orthorhombic VPF [Cmmm, no. 65] by PBEsol (remark: not the ground state) → DOS near E_F (about ±0.2 eV) 0.547 states/eV per atom, degree of spin polarisation around E_F 61.45 %, largest local spin magnetic moment μ_spin 1.994 μ_B
ReSSe [P63mc] by optB88-vdW → DOS near E_F (about ±0.2 eV) 0.908 states/eV per atom
rhombohedral RuBiO₃ [R3c, no. 161] by vdW-DF-C09 → DOS near E_F (about ±0.2 eV) 0.646 states/eV per atom
κ-AlFe₃C by r²SCAN → DOS near E_F (about ±0.2 eV) 0.724 states/eV per atom, degree of spin polarisation around E_F 1.25 %, largest local spin magnetic moment μ_spin 1.771 μ_B
PbSiGe6 [Amm2], -1.6% uniaxial strain along [010] by PBEsol+D3 (remark: doubtful: the k-mesh, or the interpolation on it, may be too coarse) → DOS near E_F (about ±0.2 eV) 0.062 states/eV per atom
hexagonal cobalt monoboride (CoB) [P6₃/mmc, no. 194] by WC → DOS near E_F (about ±0.2 eV) 0.195 states/eV per atom, Fermi-surface average of v_F 5.341 10⁵ m/s
CdMnSeTe [P3m1] by PBE (remark: doubtful: the average over energy may be far from the value at the Fermi level itself, and can even change the other way) → DOS near E_F (about ±0.2 eV) 0.053 states/eV per atom, degree of spin polarisation around E_F -19.01 %
tetragonal Si₅C₃Ge₂ [I4̄m2, no. 119], ε = +3.6% along [001], all other strain components zero by PBEsol → DOS near E_F (about ±0.2 eV) 0.242 states/eV per atom, uniaxial normal stress (compression negative) 8.286 GPa
hexagonal MoWN₂ [P6₃/mmc, no. 194], ε = +3% along [11̄00], all other strain components zero by LDA → DOS near E_F (about ±0.2 eV) 0.376 states/eV per atom, uniaxial normal stress (compression negative) 18.58 GPa
tetragonal PbCdTe₂ [P4/mmm, no. 123], external pressure of 4 GPa by PBEsol → DOS near E_F (about ±0.2 eV) 0.227 states/eV per atom, Fermi-surface average of v_F 5.356 10⁵ m/s
trigonal VInC₂ [P3m1, no. 156], +2% uniaxial deformation along [0001] by PBE (remark: doubtful) → DOS near E_F (about ±0.2 eV) 0.367 states/eV per atom
trigonal AlWN₂ [P3m1, no. 156], +2.4% biaxial strain parallel to (0001), zero out-of-plane strain by PW91 → DOS near E_F (about ±0.2 eV) 0.715 states/eV per atom, Fermi-surface average of v_F 2.295 10⁵ m/s
hexagonal SnNbS₄ [P6̄m2, no. 187] by rev-vdW-DF2 → DOS near E_F (about ±0.2 eV) 0.655 states/eV per atom
WPF [P-6m2] by LDA (VWN) → DOS near E_F (about ±0.2 eV) 0.898 states/eV per atom
CoCu4 [R-3m] by LDA → DOS near E_F (about ±0.2 eV) 0.629 states/eV per atom, degree of spin polarisation around E_F -45.21 %, largest local spin magnetic moment μ_spin 1.467 μ_B
hexagonal Sn₂Fe₃La [P6/mmm, no. 191] by RPBE → DOS near E_F (about ±0.2 eV) 0.921 states/eV per atom, degree of spin polarisation around E_F -17.25 %, largest local spin magnetic moment μ_spin 2.351 μ_B
NiZnInBi [P3m1], +1% biaxial strain in the (0001) plane by LDA → DOS near E_F (about ±0.2 eV) 0.384 states/eV per atom, Fermi-surface average of v_F 8.186 10⁵ m/s, strain energy 1.779 meV/atom, direction-averaged in-plane stress σ_ip (positive for tension) 1.497 GPa
rhombohedral niobium disulfide (NbS₂) [R3̄m, no. 166] by LDA → DOS near E_F (about ±0.2 eV) 0.563 states/eV per atom, Fermi-surface average of v_F 4.611 10⁵ m/s
rhombohedral Cu₆Au [R3̄m, no. 166], ε = -1.5% along [0001], all other strain components zero by LDA → DOS near E_F (about ±0.2 eV) 0.295 states/eV per atom
TiWCo2 [P4/mmm], on the lattice of TiWRu2 by PBE → DOS near E_F (about ±0.2 eV) 1.006 states/eV per atom, Fermi-surface average of v_F 2.645 10⁵ m/s, degree of spin polarisation around E_F 18.03 %, largest local spin magnetic moment μ_spin 0.829 μ_B
alpha-zirconium by r²SCAN → DOS near E_F (about ±0.2 eV) 0.844 states/eV per atom, Fermi-surface average of v_F 3.418 10⁵ m/s
tetragonal AgCsF₃ [I4/mcm, no. 140] by WC → DOS near E_F (about ±0.2 eV) 0.222 states/eV per atom
orthorhombic ZrHfN₂ [Pmmn, no. 59], biaxial ε_∥ = +1%, (001) plane by PBE (remark: doubtful) → DOS near E_F (about ±0.2 eV) 0.281 states/eV per atom
orthorhombic AlCuTa₂ [Pmmm, no. 47] by SCAN → DOS near E_F (about ±0.2 eV) 0.483 states/eV per atom, Fermi-surface average of v_F 4.316 10⁵ m/s
hexagonal CrTaC₂ [P6̄m2, no. 187] by PBE → DOS near E_F (about ±0.2 eV) 0.672 states/eV per atom, Fermi-surface average of v_F 3.519 10⁵ m/s
C54 titanium disilicide [Fddd, no. 70], +2.4% uniaxial deformation along [010] by LDA (remark: doubtful: the average over energy may be far from the value at the Fermi level itself, and can even change the other way) → DOS near E_F (about ±0.2 eV) 0.386 states/eV per atom
rhombohedral PdCo [R3̄m, no. 166], +1% uniaxial deformation along [0001] by PBE → DOS near E_F (about ±0.2 eV) 1.071 states/eV per atom, Fermi-surface average of v_F 3.631 10⁵ m/s, degree of spin polarisation around E_F -73.25 %, largest local spin magnetic moment μ_spin 1.971 μ_B [measured: unstrained Co0.5Pd0.5 (alloy, Fm-3m): ordered moment 1.97 μB (for Co, magnetic diffuse neutron scattering)]
monoclinic Ni₅Pt [P2/m, no. 10], +1.5% uniaxial deformation along [010] by PBE → DOS near E_F (about ±0.2 eV) 1.663 states/eV per atom, degree of spin polarisation around E_F -74.47 %, largest local spin magnetic moment μ_spin 0.716 μ_B, strain energy 1.602 meV/atom, uniaxial normal stress (compression negative) 3.067 GPa
monoclinic HgAg₂Ni [C2/m, no. 12], biaxial ε_∥ = +0.8%, (100) plane by PBE → DOS near E_F (about ±0.2 eV) 0.476 states/eV per atom, Fermi-surface average of v_F 6.359 10⁵ m/s, strain energy 0.936 meV/atom, direction-averaged in-plane stress σ_ip (positive for tension) 1.029 GPa
tetragonal Ga₃AuSm [I4̄m2, no. 119] by r²SCAN → DOS near E_F (about ±0.2 eV) 0.864 states/eV per atom, degree of spin polarisation around E_F 64.72 %, largest local spin magnetic moment μ_spin 5.352 μ_B
tetragonal CdSnO₂ [P4/nmm, no. 129], at the lattice parameters of SnZnO₂ by rev-vdW-DF2 → DOS near E_F (about ±0.2 eV) 0.178 states/eV per atom
Zr₂CSn MAX phase, biaxial ε_∥ = +0.75%, (0001) plane by r²SCAN → DOS near E_F (about ±0.2 eV) 0.367 states/eV per atom, strain energy 1.513 meV/atom, direction-averaged in-plane stress σ_ip (positive for tension) 1.920 GPa